Formula & Space group & Case & measured & Method & Remark & Theoretical direct gap E$_{g}$,dir [eV] \\
\hline
LaI3 & Fm-3m & - & - & DFT-HSE06 & - & 2.416 \\
Sr$_{2}$Sn & Pnma, orthorhombic & - & - & SCAN & - & 0.241 \\
ZnO & F-43m & -2% biaxial strain in the (001) plane & unstrained ZnO (zinc blende, F-43m): band gap 3.27 eV & WC & - & 0.565 \\
LiO$_{3}$Br & R3m, rhombohedral & - & - & DFT-HSE06 & - & 5.506 \\
CuGaSe$_{2}$ & R$\bar{3}$m, rhombohedral & - & CuGaSe2 (chalcopyrite, I-42d): band gap 1.68 eV & vdW-DF-cx & doubtful: the gap is so narrow that the bands may be crossed or inverted & 0.310 \\
rock-salt SrTe & Fm$\bar{3}$m, cubic & - & smallest direct gap 3.6 eV (optical spectroscopy) & GW (G0W0 from PBE) & - & 3.503 \\
antifluorite Be$_{2}$C & - & +3% biaxial strain in the (001) plane, other dimensions held & - & HSE06@PBE & - & 4.524 \\
KAgF$_{4}$ & I4/mcm, tetragonal & - & - & HSE06@PBE & - & 3.962 \\
wurtzite CdSe & - & - & band gap 1.74 eV (α, 298 K) & DFT-HSE06 & - & 1.573 \\
stishovite (SiO2) & P42/mnm & at 8 GPa & SiO2 (P42/mnm) at ambient pressure: optical gap 8.75 eV (single crystal, 290 K, optical absorption threshold) & B3LYP & - & 8.281 \\
zinc-blende InP & - & - & band gap 1.35 eV (cubic (-43m)) & DFT-PBEsol & - & 0.558 \\
KZnSb & P-6m2 & +1.5% biaxial strain in the (0001) plane & - & PBE0 & - & 1.983 \\
elpasolite Cs$_{2}$NaScF$_{6}$ & - & - & - & DFT-PBEsol & - & 7.007 \\
CuAu-ordered GaAlN$_{2}$ & - & - & - & HSE06@PBE & - & 4.171 \\
Y2ScInN4 & R-3m & - & - & DFT (LDA) & - & 1.368 \\
NaInSe$_{2}$ & R$\bar{3}$m, rhombohedral & - & - & DFT-HSE06 & - & 2.182 \\
B2PSb & R3m & +3% uniaxial strain along [0001], other dimensions held & - & r2SCAN+D4 & - & 1.725 \\
LiZnP & F-43m & -2.25% uniaxial strain along [111], other dimensions held & - & HSE06@PBE & - & 2.627 \\
Sr$_{2}$ZnN$_{2}$ & I4/mmm, tetragonal & on the lattice of Ca2ZnN2 & - & HSE06@PBE & - & 1.766 \\
rock-salt BaS & - & - & smallest direct gap 3.94 eV (NaCl type, single crystal, 2 K, direct gap at X point) & PBE0@PBE & - & 3.877 \\
rock-salt SrS & Fm-3m & +2.4% uniaxial strain along [111] & unstrained SrS (NaCl structure, Fm-3m): smallest direct gap 4.83 eV (2 K, at X) & B3LYP & - & 4.746 \\
NaCl-type BaSe & - & - & smallest direct gap 3.66 eV (NaCl type, single crystal, 2 K, direct gap at X point) & GW (G0W0 from PBE) & - & 3.323 \\
BaAlSiH & P3m1, trigonal & - & - & PBE0@PBE & - & 2.295 \\
c-BAs & - & - & smallest direct gap 4.12 eV (zinc blende, 300 K, spectroscopic ellipsometry) & HSE06@PBE & - & 4.109 \\